First-principles data

tetragonal chromium titanium zirconium nitride (CrTiZrN3) (space group I4mm, #107), (110) surface plane, 6.5 Å thin film by HSE12 -> net spin moment 0.53 μB/atom
TiBr2I (space group Amm2), neutral O interstitial, 32-atom cell, from the pure elements by rVV10 -> formation energy E_f -2.49 eV
orthorhombic beryllium cadmium selenide (BeCdSe2) (space group Pna21, #33) by HSE06 -> volume 22.2 Å³/atom
trigonal TaPt2SSe5 (space group P3m1, #156), neutral Ta self-interstitial (Ta_i), 36 atoms per supercell, pure elements as reference by rev-vdW-DF2 (remark: doubtful: it includes the strain energy of another functional's geometry) -> formation energy E_f 0.67 eV
Mn3Si4 (space group I4/mmm), Ge substituting for Si (next to 8 Mn and 6 Si), 1 in 20 by PBEsol -> density of states within about 0.4 eV of the Fermi energy 0.599 states/eV per atom, spin polarisation in the vicinity of the Fermi level -21.56 %, total magnetization of the cell 3.197 μB, largest local spin magnetic moment μ_spin 0.565 μB
(111)-oriented L12 AgCu3 surface, 8.6 Å thin film by TM -> WF 4.78 eV
Heusler MnRh2Al by optB86b-vdW -> net spin moment 1.02 μB/atom
PdFe2CoNi (space group P4mm) by PET-OMat-S (machine-learned potential) -> volume 12.3 Å³/atom
B2 PdCu (space group Pm-3m, #221), Ir-on-Cu substitution (Ir_Cu), 1/16 substitution by SG4 (remark: doubtful: it includes the strain energy of another functional's geometry) -> energy of substitution 1.26 eV
tetragonal Fe-Ir-Al compound Fe2IrAl3 (space group P4/mmm, #123) by HSE06 -> net spin moment 0.75 μB/atom
Pb2RuBiO6 (space group P21/c), (001) surface, 8.3 Å film by LDA (remark: not the ground state) -> WF 4.18 eV
orthorhombic tantalum oxide (Ta2O5) (space group Pmmn, #59), Pt-on-Ta substitution (Pt_Ta), dopant: Pt, 12.5% by r2SCAN -> cell parameter a 3.860 Å, unit-cell edge length b 12.93 Å, lattice parameter c 3.843 Å, average nearest-neighbor distance at the 6-coordinate dopant site 1.960 Å, relative change in volume per atom -0.808 %
tetragonal Mg-Sc-Au compound MgSc2Au (space group P4/mmm, #123) by PBEsol -> single-crystal elastic constant C33 122.8 GPa, single-crystal elastic constant C44 69.76 GPa, Poisson's ratio (Voigt–Reuss–Hill average) 0.255
orthorhombic samarium silver silicide (SmAg2Si2) (space group Fmmm, #69) by HSE06 -> density of states within about 0.4 eV of the Fermi energy 0.454 states/eV per atom, largest local spin magnetic moment μ_spin 5.675 μB
(010)-oriented double perovskite Sr2LuBiO6 surface, 5.9 Å thin film by HSE12s+SOC -> calculated direct gap E_g,dir 2.930 eV
tetragonal Ta-Cu-Al compound TaCu2Al (space group P4mm, #99), Cd-on-Al substitution (Cd_Al), 1/8 substitution by r2SCAN+D3(BJ) -> density of states within about 0.4 eV of the Fermi energy 0.385 states/eV per atom
stannite-type Cu2ZnSiTe4, Hf-on-Cu substitution (Hf_Cu), 1/10 substitution by HSE06 -> calculated maximum gap around the Fermi energy 0.825 eV; vs observed: undoped Cu2ZnSiTe4 (stannite, I-42m): band gap = 1.47 eV (300 K, direct)
NbNi3, (0001) film, about 13 Å thick, with Ta for the outermost Nb by r2SCAN -> density of states within about 0.2 eV of the Fermi energy 0.454 states/eV per atom
hexagonal calcium scandium boride (CaScB4) (space group P6/mmm, #191) by PET-OMAD-S (machine-learned potential) -> isotropic shear modulus μ (Hill approximation) 125.4 GPa, aggregate Young's modulus Y (VRH) 292.0 GPa, single-crystal elastic constant C11 358.9 GPa, single-crystal elastic constant C12 52.50 GPa, single-crystal elastic constant C13 54.88 GPa, single-crystal elastic constant C33 272.3 GPa
(100)-oriented monoclinic Au-Ag-Sn compound Au3Ag2Sn2 surface (space group C2/m, #12), 9.9 Å thin film by TASK (remark: doubtful) -> density of states within about 0.2 eV of the Fermi energy 0.315 states/eV per atom
orthorhombic Fr2AsP2 (space group Fmmm, #69) by HSE06 -> calculated maximum gap around the Fermi energy 1.154 eV, calculated E_LUMO − E_HOMO 1.154 eV
LuVO3 (space group Pnma) by WC -> density of states within about 0.4 eV of the Fermi energy 0.481 states/eV per atom, spin polarisation in the vicinity of the Fermi level 99.92 %, largest local spin magnetic moment μ_spin 1.795 μB; vs observed: ordered moment = 1.2 μB (single crystal, for V, single-crystal neutron diffraction and spherical neutron polarimetry)
tetragonal gold indium antimonide (Au3InSb2) (space group I4/mmm, #139), (110) surface plane, 11.2 Å thin film by vdW-DF (remark: doubtful: it includes the strain energy of another functional's geometry) -> E_surf 0.35 J/m²
CaY2Ru, (110) film, about 10 Å thick (on the ordered crystal's own axes), with Mg for the outermost Ca by vdW-DF3-opt1 -> calculated VBM–CBM gap 0.00 eV